Simulation summary

## ilmenite-type TlSbO3 (space group R-3)
HSE06+D3 results
volume: 17.1 Å³/atom
measured: TlSbO3 (P6322): volume 17.40 Å³/atom (diffraction)

## Bi24O33(AsO4)2 (space group P222)
r2SCAN, of the electrons alone, at long wavelengths results
birefringence: 0.048
refractive index: 2.345

## HfRe (space group Pm-3m)
the bands' velocities (r2SCAN, with PBEsol's spin-orbit correction) results
plasma energy in r2SCAN: 7.41 eV

## CaMg4Ir(001) slab (space group Pmma)
DFT-PBEsol results
surface energy: 0.81 J/m2

## K3BAs2(11-1) slab (space group C2/c)
DFT-r2SCAN results
ionization energy: 3.20 eV

## KCuSn2 (space group Cmcm)
DFT-r2SCAN results
formation energy: -0.17 eV/atom

## RbZn4P3 (space group P4/mmm)
DFT-HSE06 results
theoretical band gap: 0.99 eV

## ZrNiAl (space group P-62m)
DFT-r2SCAN results
bulk modulus: 148 GPa

## Li2Ta4O11 (space group R-3c), gap: own, wavelength: 589, thickness: 500
r2SCAN with independent particles and r2SCANh's gap, where absorption reaches 1 per μm results
remark: by direct transitions alone, 0.22 eV above the indirect gap
photon energy at which absorption reaches 1 per μm: 5.04 eV

## TaW7(102) slab (space group P4/mmm)
DFT-r2SCAN results
surface energy: 3.72 J/m2

## LaZn5 (space group P6/mmm), (21-32) surface
DFT-r2SCAN results
surface energy: 1.18 J/m2

## TiCuIn (space group P63/mmc)
DFT-r2SCAN results
formation energy: -0.15 eV/atom

## ordered Mg0.5Zn0.5Te (space group P-4m2), temperature: 300, mass of: Zn, mass: 9.0
Boltzmann equation in r2SCAN+rVV10, with Zn's mass set to 9 results
share of the lattice thermal conductivity that is tunnelling between modes at 300 K by the Boltzmann equation in r2SCAN, with one element's mass changed: 0.34 %
share of the heat-carrying phonons' scattering that is by four-phonon collisions at 300 K by the Boltzmann equation in r2SCAN, with one element's mass changed: 16.7 %
free path beyond which half of the heat is carried at 300 K by the Boltzmann equation in r2SCAN, with one element's mass changed: 139.9 nm
lattice thermal conductivity along a at 300 K by the Boltzmann equation in r2SCAN, with one element's mass changed: 15.30 W/(m K)
lattice thermal conductivity along b at 300 K by the Boltzmann equation in r2SCAN, with one element's mass changed: 15.30 W/(m K)
lattice thermal conductivity along c at 300 K by the Boltzmann equation in r2SCAN, with one element's mass changed: 14.11 W/(m K)

## RuIr2Te6 (space group C2/m)
DFT-r2SCAN results
theoretical band gap: 0.00 eV

## Ba5Ga6O14 (space group P21/c)
DFT-r2SCAN results
theoretical band gap: 3.69 eV

## C14 MoBe2(20-21) slab
r2SCAN+rVV10 results
surface energy: 3.47 J/m2